{"compound": "monoclinic Al1 Ga2 N3", "space_group": "#8", "method": "PET-MAD-S 1.6 (machine-learned potential)", "average volume per atom [Å³/atom]": 11.1}
{"compound": "cubic scandium dodecaboride", "space_group": "#225", "system": "biaxial ε_∥ = -1.5%, (110) plane", "method": "PBEsol", "average volume per atom [Å³/atom]": 7.5, "experiment": "unstrained ScB12 (Fm-3m): volume 7.80 Å³/atom (diffraction)"}
{"compound": "rhombohedral As6 Ga3 In4 P1", "space_group": "#160", "system": "uniaxially strained by -0.5% along [0001]", "method": "r2SCAN", "average volume per atom [Å³/atom]": 25.6}
{"compound": "monoclinic Ni3 Pt1 Si4 Ti4", "space_group": "#6", "system": "biaxial ε_∥ = +2.4%, (001) plane", "method": "PBEsol", "average volume per atom [Å³/atom]": 13.7}